Calculated properties

Y3InO6 (R-3) | G0W0 with the Bethe-Salpeter equation (from r2SCAN) (remark: estimated for the indirect exciton, with the direct one at 5.47 eV) | calculated optical energy gap from BSE on top of G0W0 5.30 eV [observed: Y1.5In0.5O3 (alloy, Ia-3): band gap = 4.7 eV (film, UV-vis transmission)]
ZnIn2SnO6 (Ibca) | G0W0 with the Bethe-Salpeter equation (from r2SCAN) | calculated optical energy gap from BSE on top of G0W0 2.80 eV | lowest direct exciton energy (G0W0+BSE) 2.80 eV | calculated exciton binding energy included in the optical gap 0.18 eV
CaZnOS (calcium zinc oxysulfide) (P6$_3$mc) | G0W0 with the Wannier-Mott model (from r2SCAN) (remark: with the binding by the Wannier-Mott model) | calculated optical energy gap from BSE on top of G0W0 4.43 eV | lowest direct exciton energy (G0W0+BSE) 4.43 eV [observed: optical gap = 4.5 eV (the peak of the host exciton's band, not its onset, at 10 K, by luminescence excitation spectroscopy, on a powder)]
wolframite indium orthotantalate (P2/c) | G0W0 with the Bethe-Salpeter equation (from r2SCAN) (remark: estimated for the indirect exciton, with the direct one at 5.25 eV) | calculated optical energy gap from BSE on top of G0W0 5.05 eV